First-principles data

LaPt2GeGa [Pmm2] by LDA => calculated E_gap 0.00 eV
monoclinic Nb₂W₂Mo [Cm], (001)-plane biaxial strain: +1.5% by PBEsol => calculated E_gap 0.00 eV
cubic MgAuF₃ [Pm-3m] by r²SCAN => calculated E_gap 0.39 eV
orthorhombic La₂ScTaO₇ [Cmmm], fixed La₂LuTaO₇ cell by PBE => calculated E_gap 2.69 eV
tetragonal HfRuMoN₃ [I4mm] by PBEsol => calculated E_gap 0.00 eV
monoclinic ordered Ta₀.₂₅Nb₀.₇₅As₀.₅P₀.₅ [Cm] by mBJ => calculated E_gap 0.00 eV
thortveitite-type In₂Ge₂O₇ [C2/m] by GW (G0W0@PBE) => calculated E_gap 3.66 eV; vs measured: band gap = 4.43 eV
Si by GW (G0W0@PBE) => calculated E_gap 1.07 eV; vs measured: band gap = 1.17 eV (diamond)
trigonal HfSnS₂Se₂ [P3m1] by PBEsol0 => calculated E_gap 2.04 eV
trigonal GeSi₅ [P3m1] by r²SCAN => calculated E_gap 0.74 eV
TaSi3C3Sn [Pmm2], on the lattice of GeSi3C3Sn by LAK => calculated E_gap 0.00 eV
hexagonal SrIn₂P₂ [P6₃/mmc], uniaxially strained by +1.5% along [0001] by HSE06@PBE => calculated E_gap 1.09 eV
hexagonal HfWO₂ [P-6] by LDA => calculated E_gap 0.00 eV
cuprite (Cu₂O), under 2 GPa pressure by HSE06 => calculated E_gap 2.10 eV; vs measured: Cu2O (Pn-3m) at ambient pressure: band gap = 2.2 eV (direct)
AlPb2TaO6 [Pmm2] by r²SCAN => calculated E_gap 1.94 eV
trigonal SiC [P3m1] by GW (G0W0@PBE) => calculated E_gap 2.59 eV; vs measured: SiC (6H): band gap = 3.02 eV (below 5 K)
tetragonal LuBi₂O₄Cl [P4/mmm] by PBEsol => calculated E_gap 1.14 eV
tetragonal ordered BaZr₀.₅Ti₀.₅O₃ [P4mm] by HSE06 => calculated E_gap 3.92 eV; vs measured: BaZr0.5Ti0.5O3 (alloy, Pm-3m): band gap = 3.3 eV (diffuse reflectance)
trigonal CaGaGeH [P3m1] by GW (G0W0@PBE) => calculated E_gap 0.84 eV
trigonal ordered Si₀.₅Ge₀.₅ [P3m1] by LDA (remark: doubtful: the gap is so narrow that the bands may be crossed or inverted) => calculated E_gap 0.06 eV; vs measured: Si0.5Ge0.5 (alloy, amorphous): optical gap = 1.45 eV (film, hydrogenated a-Si,Ge:H, about 50 at.% Ge, glow discharge, Tauc plot)
Mn2AsPO6, sheet by HSE03 (remark: not the ground state) => calculated E_gap 3.02 eV
tetragonal NaScTi₂O₆ [P4/mmm] by HSE06 => calculated E_gap 2.89 eV
ordered GeSe₀.₂₅S₁.₇₅, 2D slab by r²SCAN => calculated E_gap 0.78 eV
SnSi3 [R3m], on the lattice of GeSi3 by rSCAN (remark: doubtful: so small a gap may close between the k-points) => calculated E_gap 0.07 eV
monoclinic Ta₃W₂Ru₅ [P2/m], under 16 GPa pressure by PBE => calculated E_gap 0.00 eV
hexagonal TiSeTe [P-6m2] by rev-vdW-DF2 => calculated E_gap 0.00 eV
Sb [Im-3m] by RPBE => calculated E_gap 0.00 eV; vs measured: Sb (amorphous): band gap = 0.1 eV
2H-GaP by HSE06+D3(BJ) => calculated E_gap 2.24 eV; vs measured: GaP (P63mc): band gap = 2.19 eV (nanostructure, film, 10 K, photoluminescence excitation)
Y4Se3 [R-3m] by HSEsol => calculated E_gap 0.00 eV
monoclinic Cu₃In₂GaO₆ [C2/m] by PBEsol => calculated E_gap 0.50 eV
orthorhombic ordered MoSe₁.₅Te₀.₅ [Imm2], (010)-plane biaxial strain: +3% by r2SCAN+D3(BJ) => calculated E_gap 0.34 eV; vs measured: MoSe1.5Te0.5 (alloy, P63/mmc): optical gap = 1.42 eV (1 layer, photoluminescence peak)
orthorhombic VSe [Cmcm] by PBEsol => calculated E_gap 0.23 eV